DFT results

When bulk NbN (phase not stated) is measured, the band gap is 0 eV (a metal, no gap). With PBE, we obtain for a (110)-oriented NbN surface [I41md] (5.1 Å thick film) a calculated energy band gap of 0.15 eV.
Experimentally, SiO2 (quartz, P3121) has a band gap of 9.0 eV (approximate). Calculations on SiO2 [P6222] with HSE06@PBE yield a calculated energy band gap of 7.38 eV.
With PBE+D3, we obtain for a two-dimensional structure of BiSbSeTe2 [C2/m] (number of layers: 2) a calculated energy band gap of 0.48 eV.
Calculations on TiMoSi2 [Imm2] with PBEsol yield a calculated energy band gap of 0.00 eV.
With mBJ, we obtain for ordered Sn0.25Ge0.25Si0.5C [Pm] a calculated energy band gap of 1.66 eV.
Experiment gives InTe (P63/mmc) a band gap of 1.8 eV (film, 2 layers, scanning tunnelling spectroscopy). With r2SCAN+rVV10, we obtain for InTe [P63/mmc] a calculated energy band gap of 0.47 eV.
Calculations on YNb6Sn6 [P6/mmm] with PBE yield a calculated energy band gap of 0.00 eV.
With PBE, we obtain for ordered HfSn0.25Ge0.25Si0.5O4 [P-4m2] a calculated energy band gap of 3.52 eV.